compound  space group  system  method  remark  result  measured
Ni2GaGe  P63/mmc  -  HISS  -  theoretical band gap 0.0 eV  -
Ta2IrCo5  Amm2  -  PET-OMat-S (machine-learned potential)  -  modulus of rigidity (Hill average) 110.0 GPa; Hill-averaged Young's modulus 286.3 GPa; Poisson's ratio (Hill) 0.301; longitudinal acoustic velocity (polycrystalline average) 5.260 km s⁻¹; polycrystalline transverse sound velocity 2.807 km s⁻¹; Debye temperature from elastic constants 401.0 K  -
V4ZnC2P  P-6m2  -  DFT-HSE06  -  theoretical band gap 0.0 eV  -
FrRbTiCl6  F-43m  -  DFT-HSE06  -  conduction-band effective mass 2.91 m₀  -
CdAl4Sb4Se  R3m  -  DFT-HSE06  -  V/N 29 Å3/atom  -
RbMg4Sb3  R-3m  -  AK13  -  conduction-band effective mass 0.39 m₀  -
In4NP2Sb  P3m1  -  DFT-HSE06  -  bulk elastic modulus 66 GPa  -
SnSe2  P21  -  HISS  -  V/N 34 Å3/atom  SnSe2 (P-3m1): volume 25.64 Å³/atom (diffraction)
Ba2Au3Ga  Pmm2  -  DFT-PBEsol  -  V/N 27 Å3/atom  -
ordered LiBeP0.5Sb0.5  P4mm  -  M06-2X  -  theoretical band gap 3.0 eV  -
PbMgSSe  P-4m2  -  AM05  -  formation energy per atom -0.7 eV/atom  -
Zn2HfSnO6  R3  -  r2SCAN+rVV10  -  theoretical band gap 3.1 eV  -
NiPdAg2O4  P2/m  +1% biaxial strain in the (001) plane  PET-MAD-S 1.6 (machine-learned potential)  -  lowest ω_opt(Γ) (< 0 if imaginary) -94.05 cm⁻¹  -
CdInPSe  R3m  -3% uniaxial strain parallel to [0001]  PET-OMAD-S (machine-learned potential)  -  E_strained − E_unstrained 6.301 meV per atom; axial stress under uniaxial loading (tensile positive) -2.492 GPa  -
ordered Ga0.5Al0.5As0.5Sb0.5  P3m1  -  DFT-r2SCAN  -  V/N 26 Å3/atom  -
Zn2GeTe4  I-42m  -  WC  -  theoretical direct band gap 0.641 eV  -
MnCo  Pmma  +1% biaxial strain in the (001) plane  DFT-r2SCAN  -  V/N 10 Å3/atom  -
CoNiCuSn2  P3m1  +1% biaxial strain in the (11-20) plane  DFT-PBEsol  -  V/N 16 Å3/atom  -
CsIF  I4/mmm  -  DFT-r2SCAN  -  hole eff. mass (directional harmonic avg.) 1.520 m₀  -
Li2TaBiO6  R3  (0001) plane strained biaxially by +1.5%  DFT-r2SCAN  -  lowest ω_opt(Γ) (< 0 if imaginary) 158.7 cm⁻¹; average electronic part of the relative permittivity 5.348; directionally averaged long-wavelength refractive index 2.312; Δn (n_e − n_o) 0.062  -
IrCu7  Fm-3m  -  vdW-DF-cx  -  formation energy per atom 0.0 eV/atom  -
Nb6InSn  Pm-3  +2% uniaxial strain along [001]  DFT-r2SCAN  -  V/N 19 Å3/atom  -
magnesium selenide  P42/mnm  (100) plane strained biaxially by +1.6%  PBEsol+D4  without LO-TO splitting  ω_max(Γ) 311 cm⁻¹  -
eta-Mn3N2  I4/mmm  +3% biaxial strain in the (001) plane, other dimensions held  TM  -  density of states within about 0.4 eV of the Fermi energy 0.387 states/eV per atom; largest single-site spin moment (m_max) 3.551 μB  unstrained Mn3N2 (I4/mmm): ordered moment 3.4 μB (for Mn, 11 K, neutron powder diffraction)
CoSr2I6  C2/m  -  DFT-HSE06  -  theoretical band gap 2.1 eV  -
Cd2Al  Cmmm  on the lattice of Zn2Al  DFT-r2SCAN  -  density of states within about 0.2 eV of the Fermi energy 0.272 states/eV per atom  -
CaMg2Ga2N4  Cm  -  DFT-r2SCAN  -  static dielectric constant κ 16  -
MgZr2In  Cmmm  -  DFT-r2SCAN  doubtful: the k-mesh, or the interpolation on it, may be too coarse  lattice parameter a 6.237 Å; unit-cell parameter b 6.285 Å; ⟨d_NN⟩ 3.119 Å  -
hexagonal InGaO3  P63/mmc  -2.25% uniaxial strain along [11-20], other dimensions held  DFT-r2SCAN  without LO-TO splitting  ω_max(Γ) 690 cm⁻¹  -
ordered ZnSn0.5Si0.5As2  I-42m  -  HISS  -  conduction-band effective mass 0.16 m₀  -
Mn2RhB2  Cmmm  -  DFT-HSE06  without LO-TO splitting  ω_max(Γ) 798 cm⁻¹  -
zirconium monogermanide  Cmcm  -  MACE-MPA-0 (machine-learned potential)  without LO-TO splitting  ω_max(Γ) 243 cm⁻¹  -